{"formula": "Nb2O5", "sg": "#5", "xc": "r2SCAN meta-GGA", "volume [Å³/atom]": 13.8, "experiment": "Nb2O5 (C2/c): volume 11.91 Å³/atom (diffraction)"}